We ran PET-OMAD-S (machine-learned potential) on orthorhombic Al2B2N3Sb [Amm2] and found that its V/N is 14.2 Å3/atom.

We ran GGA-PBE on rhombohedral GeSe [R3m] and found that its V/N is 23.5 Å3/atom. Experimentally, GeSe (Pnma) has a volume of 22.91 Å³/atom (diffraction).

We ran MACE-MPA-0 (machine-learned potential) on tetragonal strontium gold manganese arsenide SrAuMnAs2 [I-4m2] and found that its V/N is 22.4 Å3/atom.

We ran r²SCAN on hexagonal hafnium rhodium germanide HfRhGe [P-62m] (under biaxial strain of -1.5% in the (10-10) plane) and found that its V/N is 16.0 Å3/atom.

We ran GGA-PBEsol on orthorhombic SnSO4 [Pnma] and found that its V/N is 13.9 Å3/atom. In experiments on it, the volume is 13.87 Å³/atom (diffraction).

When rhombohedral hafnium titanium vanadium nitride Hf2Ti2VN5 [R3m] is calculated with DFT-LDA, the V/N is 9.8 Å3/atom.

When tetragonal Hf2NbSiO8 [P-4m2] (pressure: 1.5 GPa) is calculated with GGA-PBE, the V/N is 10.7 Å3/atom.

We ran GFN1-xTB (tight binding) on monoclinic Ge2Si3 [C2/m] and found that its V/N is 22.9 Å3/atom.

We ran GGA-PBEsol on rhombohedral zirconium titanium oxide Zr4TiO10 [R-3m] and found that its V/N is 10.5 Å3/atom.

When tetragonal lanthanum scandium indium carbide La3Sc3In2C2 [P-4m2] is calculated with PET-MAD-S 1.6 (machine-learned potential), the V/N is 23.8 Å3/atom.

We ran GGA-PBEsol on rhombohedral nickel zinc selenide NiZnSe2 [R-3m] (under biaxial strain of -1.6% in the (0001) plane) and found that its V/N is 16.2 Å3/atom.

When tetragonal lead hafnium zirconium oxide Pb2HfZrO6 [P4mm] (under biaxial strain of +1% in the (100) plane) is calculated with PET-OMat-S (machine-learned potential), the V/N is 14.9 Å3/atom.